How well do first-principles methods describe C12H12F12 (P-1)?

### Volume
| source | value | notes |
|---|---|---|
| measured | 10.16 Å³/atom | 293 K, diffraction |
| rVV10 | 9.225 Å³/atom | calculated |
| LDA | 8.566 Å³/atom | calculated |
| r2SCAN+rVV10 | 9.05 Å³/atom | calculated |